Q: What does r2SCAN meta-GGA give for Nd2FeScO6 (space group P4/mmm) (on the lattice of La2FeScO6) (remark: doubtful)?
A: The max. atomic spin moment ms is 3.172 Bohr magnetons.

Task: estimate the r2SCAN meta-GGA result for monoclinic InB5N6 (space group Cm, No. 8).
Answer: density 4.449 g cm⁻³, mean NN distance 1.538 angstrom, lattice parameter along the a axis 9.299 angstrom, cell length b 2.609 angstrom, length of lattice vector c 8.160 angstrom and lattice angle β of the conventional cell 107.5 degrees

Task: estimate the MEAM (force field) result for monoclinic PtCu2 (space group C2/m, No. 12) (+3% biaxial strain in the (001) plane, other dimensions held).
Answer: strain-induced change in total energy 25.04 meV atom⁻¹ and mean biaxial stress (tension positive) 9.448 GPa

Q: What does PBE+U give for NaCuFeF6 (space group P321)?
A: The magnetization M is 0.4 μB per atom.

Q: What does GGA-PBEsol give for Au3PS3 (space group R3c)?
A: The theoretical E_gap is 1.4 eV.

Q: What does rev-vdW-DF2 give for trigonal ordered MoSe0.75Te1.25 (space group P3m1, No. 156) (+2.25% shear strain between [1-100] and [0001]) (remark: doubtful: the gap is so narrow that the bands may be crossed or inverted)?
A: The theoretical minimum direct band gap is 0.841 eV.

Task: estimate the PBE+D3 result for rhombohedral ordered Ba0.5Ca0.5F2 (space group R-3m, No. 166) (-0.75% biaxial strain in the (11-20) plane) (remark: doubtful).
Answer: hole effective mass (harmonic mean over directions) 3.506 mₑ

Task: estimate the RPBE result for orthorhombic ordered Pb2CdSe2Te0.5S0.5 (space group Amm2, No. 38) (remark: doubtful).
Answer: average DOS within approximately ±0.4 eV of the Fermi level 0.046 states/eV per atom

Task: estimate the GGA-PBE result for marcasite-type ruthenium diarsenide (at 16 GPa).
Answer: lowest zone-centre optic mode frequency (negative when imaginary) 131.6 cm⁻¹

Task: estimate the GGA-PBEsol result for rhombohedral silver bismuth sulfide (AgBiS2) (space group R-3m, No. 166) (+3.6% uniaxial strain along [11-20]).
Answer: cell volume per atom 21 Å^3/atom
In experiments on unstrained AgBiS2 (P-3m1), the volume is 22.79 Å³/atom (diffraction).

Task: estimate the GGA-PBEsol result for PtPdNi2Si4 (space group Pm) (-1.6% biaxial strain in the (001) plane).
Answer: average DOS within approximately ±0.2 eV of the Fermi level 0.273 states/eV per atom, strain-induced change in total energy 6.499 meV atom⁻¹ and mean biaxial stress (tension positive) -4.902 GPa

Q: What does RPBE give for rhombohedral PtCo3SiS2 (space group R-3m, No. 166) (at 15 GPa)?
A: The magnetization M is 0.2 μB per atom.

Task: estimate the DFT-LDA result for rhombohedral Zr3Nb2N5 (space group R-3m, No. 166) (at 3 GPa).
Answer: cell volume per atom 11 Å^3/atom

Task: estimate the MACE-MPA-0 (machine-learned potential) result for trigonal CdSiNSb (space group P3m1, No. 156) (+1.5% uniaxial strain along [1-100], other dimensions held).
Answer: strain-induced change in total energy 1.497 meV atom⁻¹ and uniaxial normal stress (compression negative) 1.449 GPa

Task: estimate the WC result for half-Heusler HoPtBi.
Answer: max. atomic spin moment ms 3.684 Bohr magnetons

Q: What does r2SCAN meta-GGA give for rhombohedral germanium carbide (GeC) (space group R-3m, No. 166)?
A: The theoretical minimum direct band gap is 1.851 eV.